First-principles data

Q: What does AM05 give for In₄NSbPAs (#8) (uniaxial [010] strain of +1.5%)?
A: The calculated band gap is 0.00 eV.

Task: estimate the PET-OMat-S (machine-learned potential) result for rhombohedral potassium metaniobate (biaxial ε_∥ = -1%, (112̄0) plane).
Answer: energy relative to the unstrained cell 1.706 meV/atom and mean in-plane stress, positive in tension -2.042 GPa

Q: What does CAM-B3LYP give for ZnSnP2 (P-4m2) (+0.8% biaxial strain in the (001) plane)?
A: The calculated band gap is 3.71 eV.
Experimentally, unstrained ZnSnP2 (chalcopyrite, I-42d) has a band gap of 1.66 eV (at Γ).

Task: estimate the DFT-r2SCAN result for AgAl₃Bi₂Te₂ (#115) (remark: doubtful: two programs disagree under PBEsol).
Answer: lattice thermal conductivity along the c axis at 300 K 2.049 W/(m K)

Q: What does optB88-vdW give for PtAu3 (C2/m) (+2.4% biaxial strain in the (001) plane)?
A: The lowest optical phonon at the zone centre (negative if imaginary) is 44.52 cm⁻¹.

Q: What does optPBE-vdW give for hafnium(IV) telluride (#186)?
A: The volume is 32.6 Å³ per atom.

Task: estimate the PET-MAD-S 1.6 (machine-learned potential) result for In₅AlAs₃P₃ (#156).
Answer: energy of formation -0.40 eV per atom

Q: What does DFT-HSE06 give for Cr2Se3 (R-3c)?
A: The largest spin moment on one atom is 3.181 μB.
Experiment gives Cr2Se3 (R-3) an ordered moment of 2.6 μB (for Cr, 6.5 K, quoted from the magnetic structure study of Adachi et al.).